DFT results

We ran PBE+U on EuOs2Si2 (space group Fddd) and found that its volume is 19.5 Å³ per atom.

Measurements on unstrained CaTiO3 (Pnma) find a volume of 11.18 Å³/atom (diffraction). When orthorhombic CaTiO3 (space group Pnma) (+0.5% uniaxial strain along [001]) is calculated with rigid-ion Morse (force field), the volume is 11.3 Å³ per atom.

We ran PBE on monoclinic ordered In0.6Ga0.4As (space group Cm, monoclinic) (under biaxial strain of -2% in the (100) plane) and found that its volume is 26.4 Å³ per atom.

We ran PBE on orthorhombic Ag6InSn intermetallic (space group Pmm2, orthorhombic) (under biaxial strain of +1% in the (100) plane) and found that its volume is 20.0 Å³ per atom.

Experimentally, Ca2N (R-3m) has a volume of 24.02 Å³/atom (298 K, diffraction). When rhombohedral dicalcium nitride (Ca2N) (space group R-3m, rhombohedral) is calculated with PBE+D3(BJ), the volume is 23.0 Å³ per atom.

When rhombohedral ordered Mg0.5Zn0.5SiO3 (space group R3, rhombohedral) is calculated with PBEsol, the volume is 8.9 Å³ per atom.

When monoclinic GeSi2O6 (space group C2, monoclinic) (uniaxially strained by +0.75% along [001]) is calculated with PET-OMAD-S (machine-learned potential), the volume is 13.2 Å³ per atom.

When tetragonal ordered Ca0.5Sr0.5HfO3 (space group P4/mmm, tetragonal) is calculated with MACE-MPA-0 (machine-learned potential), the volume is 14.0 Å³ per atom.

We ran r2SCAN on tetragonal CdSiBi2 (space group I-42d, tetragonal) and found that its volume is 33.6 Å³ per atom.

We ran PBEsol on monoclinic ordered LiCl0.75Br0.25 (space group C2/m, monoclinic) (under biaxial strain of +2.4% in the (010) plane) and found that its volume is 17.7 Å³ per atom.

When RbCl (Fm-3m) is measured, the volume is 35.63 Å³/atom (diffraction). We ran MACE-MPA-0 (machine-learned potential) on RbCl (space group Pm-3m) and found that its volume is 31.7 Å³ per atom.

We ran Stillinger-Weber (force field) on trigonal cadmium zinc selenide (Cd2ZnSe3) (space group P3m1, trigonal) and found that its volume is 25.9 Å³ per atom.

Experiment gives Ta2O5 (Pmmm) a volume of 12.73 Å³/atom (diffraction). When B-Ta2O5 (space group C2/c) is calculated with BLYP, the volume is 12.7 Å³ per atom.

We ran MACE-MPA-0 (machine-learned potential) on orthorhombic hafnium titanium niobium nitride (HfTiNbN3) (space group Cmcm, orthorhombic) and found that its volume is 10.8 Å³ per atom.

When ZnCd3S4 (space group Cm) (+3% uniaxial strain along [001]) is calculated with PBE+D3(BJ), the volume is 24.0 Å³ per atom.

When orthorhombic titanium tantalum carbide (TiTaC2) (space group Pmmn, orthorhombic) is calculated with r2SCAN, the volume is 10.6 Å³ per atom.

When tetragonal ordered GaP0.5Sb0.5 (space group P-4m2, tetragonal) is calculated with PBE+D4, the volume is 24.2 Å³ per atom.

We ran PBEsol on monoclinic HfGeSiO6 (space group P2, monoclinic) and found that its volume is 18.0 Å³ per atom.

Experimentally, unstrained BiCu3S3 (P212121) has a volume of 19.26 Å³/atom (diffraction). We ran PBEsol on rhombohedral bismuth copper sulfide (BiCu3S3) (space group R-3, rhombohedral) (under biaxial strain of -0.8% in the (0001) plane) and found that its volume is 17.9 Å³ per atom.

When trigonal Bi3Te2Se (space group P3m1, trigonal) (under biaxial strain of +1% in the (0001) plane) is calculated with PET-OMat-S+D3(BJ) (machine-learned potential), the volume is 32.5 Å³ per atom.

We ran PBE on GaIn3N4 (space group P-43m) and found that its volume is 14.9 Å³ per atom.

When monoclinic silver indium silicide (Ag2In2Si) (space group Cm, monoclinic) is calculated with PBEsol, the volume is 19.5 Å³ per atom.

In experiments on Fe (Im-3m), the volume is 11.64 Å³/atom (10 K, diffraction). We ran AM05 on ferrite (iron) and found that its volume is 10.8 Å³ per atom.

When tetragonal scandium yttrium aluminum nitride (Sc2Y2AlN5) (space group I4mm, tetragonal) is calculated with PBE, the volume is 12.5 Å³ per atom.